r²SCAN+D3(BJ) predicts that TiNbSe₄ [P2/m] has a mean bond length between the Ti site and its 6 nearest neighbours of 2.554 Å. r²SCAN gives ZnPbAs₂ [I-42d] (remark: without LO-TO splitting) a highest-frequency Γ mode without LO–TO splitting of 233 cm⁻¹. r²SCAN gives ScAuAg [I4mm] (uniaxial strain ε = +2% along [110]) a density of states N(E) averaged over approximately EF ± 0.2 eV of 0.357 states/eV per atom, a mean carrier speed at the Fermi energy of 5.705 10⁵ m/s, an E_strained − E_unstrained of 3.883 meV per atom and a uniaxial stress (tension positive) of 3.433 GPa. GGA-PBEsol predicts that ordered In₀.₄Ga₀.₂Al₀.₄P₀.₆Sb₀.₄ [Cm] has an atomic volume of 25 A^3/atom. GGA-PBEsol gives AlB₂N₃ [P3m1] (uniaxial strain ε = +0.5% along [11-20]) an atomic volume of 7 A^3/atom. PET-OMAD-S (machine-learned potential) predicts that ordered Sc₀.₅Ga₀.₅N [Cm] (uniaxial strain ε = +2% along [010]) has an atomic volume of 12 A^3/atom. r²SCAN gives TaRu₅Si₄ [P4/mmm] (at 8 GPa) an atomic volume of 13 A^3/atom. MACE-MPA-0 (machine-learned potential) predicts that NiW₃B₄ [Cm] (shear strain of +3.6% between the [100] and [010] directions) has an E_strained − E_unstrained of 6.004 meV per atom and a σ_shear of 5.397 GPa. Experimentally, Nb2N (P-31m) has a formation enthalpy of -255.6 kJ/mol (298.15 K, combustion bomb calorimetry). HSE gives beta-Nb2N [P-31m] a formation enthalpy of -1.1 eV atom⁻¹. r²SCAN+rVV10 gives Mg₂Zn₂SnWO₈ [C2/m] a density of states N(E) averaged over approximately EF ± 0.4 eV of 0.205 states/eV per atom. N12 predicts that Ga₂InAsSb₂ [Imm2] (uniaxial strain ε = +4.5% along [001]) has an atomic volume of 29 A^3/atom. r²SCAN+D3(BJ)+SOC predicts that AgInCl₄ [I-4] (at 3 GPa) has an atomic volume of 24 A^3/atom. HSE predicts that Rb₄HCl₂Br [P2/m] (+1% [100] uniaxial strain, lateral dimensions fixed) has a softest optical mode frequency at q = 0 (negative if unstable) of 34.96 cm⁻¹. rev-vdW-DF2 predicts that ordered W₀.₇₅Mo₀.₂₅Ta₂ [Immm] has a density of states N(E) averaged over approximately EF ± 0.4 eV of 0.959 states/eV per atom. PET-OMat-S+D3(BJ) (machine-learned potential) gives ordered In₁.₅Al₀.₅S₃ [Cm] (at 6 GPa) an atomic volume of 20 A^3/atom. OFR2 gives ordered Ta₀.₂₅Nb₀.₇₅CoGe [P-43m] (remark: doubtful) a hole effective mass (harmonic mean over directions) of 1.250 mₑ.